PBE gives Zr_Hf in MoSi2-type Hf₂Cu [I4/mmm, no. 139] (1 out of 18) an electronic density of states near the Fermi level (within about 0.4 eV) of 0.605 states/eV per atom.
PET-OMAD-S (machine-learned potential) predicts that In4GaSb5 [R3m] has a K_0 of 42 GPa.
HSE06 predicts that GaAl3O6 [R-3] has a calculated bandgap of 6.80 eV. In experiments on GaAl3O6 (alloy, R-3c), the band gap is 7.88 eV (film, XPS energy-loss onset).
PW91 predicts that neutral V_As (next to 3 Ga and 1 In) in InGa₂As₃ [Cm, no. 8] (supercell of 30 atoms) has a calculated HOMO-LUMO energy gap ΔE_HL of 0.000 eV.
PBEsol gives L12 CuNi₃ (remark: doubtful) a magnetic moment per atom of 0.33 μ_B/atom.
PBEsol predicts that tetragonal lanthanum oxychloride has a volume of 19.0 A^3/atom. When it is measured, the volume is 19.47 Å³/atom (293 K, diffraction).
WC gives SnSiO₄ [P2₁/c, no. 14] (remark: doubtful: it includes the strain energy of another functional's geometry) a formation enthalpy of -2.07 eV/atom.
HSE06@PBE predicts that ZrSnS₃Se [P3m1, no. 156] has a calculated width of the largest electronic gap close to E_F of 1.549 eV and a calculated HOMO-LUMO energy gap ΔE_HL of 1.549 eV.